Simulation summary

PBE predicts that Li$_2$TaPO$_6$ in #148 has a polycrystalline shear modulus in the Voigt-Reuss-Hill approximation of 125.0 GPa, a Young's modulus (Voigt–Reuss–Hill average) of 305.4 GPa, a second-order elastic constant C$_{11}$ of 340.1 GPa, a second-order elastic constant C$_{12}$ of 55.89 GPa and a second-order elastic constant C$_{13}$ of 137.0 GPa.
WC gives SrCd$_2$S$_3$ in #65 a lowest zone-centre optic mode frequency (negative when imaginary) of -80.52 cm^-1.
MACE-MPA-0 (machine-learned potential) predicts that MgAl in #74 has a V/N of 19.4 Å^3/atom.
MACE-MPA-0 (machine-learned potential) gives hexagonal WC a lowest zone-centre optic mode frequency (negative when imaginary) of 579.0 cm^-1.
LAK gives VMo2S3Se3 in P3m1 (on the lattice of NbMo2S3Se3) a magnetization M of 0.10 μB per atom.
PBE0@PBE predicts that WMo3S6Se2 in Cm (at 6 GPa) has a computed minimum vertical band gap of 2.545 eV.
HSE06 predicts that CrNbO4 in Cmmm has a maximum local spin moment of 2.467 Bohr magnetons.
PBE gives NaRhO2 in Fd-3m (remark: without LO-TO splitting) a maximum zone-center phonon frequency (no LO-TO splitting) of 506 cm^-1.
mBJ gives AlB$_4$N$_5$ in #8 a computed E$_g$ of 3.39 eV.
MACE-MPA-0+D3(BJ) (machine-learned potential) gives MgZn3O4 in P3m1 (at 9 GPa) a V/N of 11.4 Å^3/atom.
PBE predicts that an isolated sheet of Sb$_2$SeTe$_2$ (+2% uniaxial strain along the shortest lattice vector) has a reciprocal of the direction-averaged inverse hole effective mass of 0.527 m_0, an E$_{strain}$ of 2.267 meV per atom and a uniaxial stress (tension positive) of 1.181 N/m.
LDA gives Y3Sc2BN6 in P2/m (remark: doubtful: it includes the strain energy of another functional's geometry) a ΔE$_f$ of -1.43 eV/atom.
rev-vdW-DF2 gives SnMoTe$_4$ in #156 a N(E) within ~0.2 eV of E$_F$ of 0.637 states/eV per atom.
PBEsol predicts that TiVSi$_4$ in #38 (+2.4% equibiaxial strain in (010)) has a N(E) within ~0.2 eV of E$_F$ of 0.518 states/eV per atom and a mean in-plane stress (negative in compression) of 6.015 GPa.
PBE gives In$_2$AlSb$_3$ in #164 a N(E) within ~0.2 eV of E$_F$ of 0.575 states/eV per atom.
AM05 predicts that Mn2AlB2 MAB phase in Cmmm has a N(E) within ~0.2 eV of E$_F$ of 0.559 states/eV per atom, a spin polarization near E$_F$ of 20.80 % and a maximum local spin moment of 0.362 Bohr magnetons. Experimentally, it has an ordered moment of 0.71 μB (for Mn, at 1.6 K, by neutron diffraction).
vdW-DF-cx gives ScInSiS in #156 a ΔE$_f$ of -0.67 eV/atom.
r2SCAN predicts that Fe in #139 (-3% equibiaxial strain in (100)) has a magnetization M of 0.00 μB per atom. When Fe (bct, I4/mmm) is measured, the saturation moment per atom is 2.2 μB (40 K, 0.8 nm film on MgO(001), Au capped, polarised neutron reflection).
PBEsol gives w-BN in P63mc (-2% biaxial strain in the (11-20) plane) an E$_{strain}$ of 16.29 meV per atom and a mean in-plane stress (negative in compression) of -22.41 GPa.
rSCAN gives Ir$_2$PtCoSi$_4$ in #6 a N(E) within ~0.2 eV of E$_F$ of 0.215 states/eV per atom.
PBEsol gives ZrTaW$_4$N$_6$ in #156 (+1% equibiaxial strain in (0001)) a (0001) out-of-plane strain of -0.874 %.
GLLB-SC predicts that Tl$_2$ClI in #38 (-3% uniaxial deformation along [100]) has a computed minimum vertical band gap of 2.924 eV.
PBE predicts that β-HgS has a longitudinal wave speed c$_L$ in a polycrystal of 3.164 km/s, a v$_t$ (polycrystal) of 1.474 km/s and a Debye temperature (elastic) of 164.6 K. In the lab, HgS (cinnabar, P3121) shows a longitudinal speed of sound of 2.4 km/s and a transverse speed of sound of 1.27 km/s. In the lab, HgS (phase not stated) shows a Debye temperature of 152 K (calorimetric, extrapolated to 0 K).
LDA gives CaI$_2$ in #58 (+0.8% uniaxial deformation along [010]) a V/N of 37.9 Å^3/atom.